With r2SCAN, we obtain for TiSiO4 in I-4 (keeping the SnSiO4 lattice) a calculated VBM–CBM gap of 4.81 eV.
Calculations on zincblende GeC in F-43m ((001) biaxial strain, ε = +3%) with PBE0@PBE yield a calculated VBM–CBM gap of 2.47 eV.
With PBE, we obtain for PbMg3S4 in R3m a calculated VBM–CBM gap of 1.56 eV.
Calculations on MgZn2O3 in P3m1 with HSE06@PBE yield a calculated VBM–CBM gap of 3.05 eV. In experiments on MgZn2O3 (alloy, P63mc), the band gap is 3.99 eV (film, optical transmission).
Calculations on antiperovskite Y3TlC in Pm-3m with HSE06 yield a calculated VBM–CBM gap of 0.00 eV.
With r2SCAN, we obtain for ordered Sn0.125Si0.375Ge0.5 in Pmm2 ((001) biaxial strain, ε = -3%) a calculated VBM–CBM gap of 0.23 eV.
Calculations on AgAlSSe in Cc with r2SCAN yield a calculated VBM–CBM gap of 2.11 eV.
Calculations on chalcopyrite MgSiP2 (-1.6% [001] uniaxial strain) with HSE06@PBE yield a calculated VBM–CBM gap of 1.84 eV. Experiment gives unstrained MgSiP2 (chalcopyrite, I-42d) a band gap of 2.34 eV (UV-vis-NIR transmittance).
Calculations on TiTa2Nb2Ru5 in P4/mmm ((001) biaxial strain, ε = +1.5%) with LDA yield a calculated VBM–CBM gap of 0.00 eV.
Calculations on cubic CsSnBr3 in Pm-3m ((111) biaxial strain, ε = +2.4%) with PBEsol+SOC (remark: doubtful: the gap is so narrow that the bands may be crossed or inverted) yield a calculated VBM–CBM gap of 0.06 eV.
Calculations on Zr4CN3 in Pm-3m with SCAN yield a calculated VBM–CBM gap of 0.00 eV.
With LDA (VWN), we obtain for WC-type TaC in P-6m2 a calculated VBM–CBM gap of 0.00 eV.
Calculations on Mg6CdZnO8 in P4/mmm (+2% [001] uniaxial strain) with HSE06 yield a calculated VBM–CBM gap of 2.74 eV.
With PBE, we obtain for LiInO2 in P4/nmm (+1.5% biaxial strain in the (001) plane) a calculated VBM–CBM gap of 1.28 eV. In the lab, LiInO2 (I41/amd) shows an optical gap of 4.0 eV (from a Tauc plot, at an unstated temperature, by diffuse reflectance, on a powder).
With LDA, we obtain for diamond (C) a calculated VBM–CBM gap of 4.17 eV. Experiment gives it a band gap of 5.5 eV (diamond, 300 K).
With r2SCAN, we obtain for PbHf3Se8 in Cmmm a calculated VBM–CBM gap of 0.00 eV.
With LDA, we obtain for GeBi2Sb2Te7 in P-3m1 ((0001) biaxial strain, ε = -1.2%) (remark: doubtful: the gap is so narrow that the bands may be crossed or inverted) a calculated VBM–CBM gap of 0.12 eV.
Calculations on AlBN2 in P3m1 with PBEsol yield a calculated VBM–CBM gap of 4.04 eV.
With HSE03, we obtain for a sheet of InGaS2 (on the lattice of InGaSe2) a calculated VBM–CBM gap of 1.65 eV.
Calculations on KLaO2 in R-3m ((10-10) biaxial strain, ε = +1.2%) with HSE06@PBE yield a calculated VBM–CBM gap of 5.33 eV.
With HSE06@PBE, we obtain for In2AlN3 in I-4m2 a calculated VBM–CBM gap of 1.47 eV.
With GW (G0W0 from PBE), we obtain for Ga2S3 in Imm2 a calculated VBM–CBM gap of 2.88 eV. Measurements on Ga2S3 (Cc) find a band gap of 3.2 eV.
With HSE06@PBE, we obtain for Sr2AgInO4 in P4/mmm a calculated VBM–CBM gap of 2.43 eV.
Calculations on In2Ga3Al3N8 in Pm with PBEsol yield a calculated VBM–CBM gap of 0.95 eV.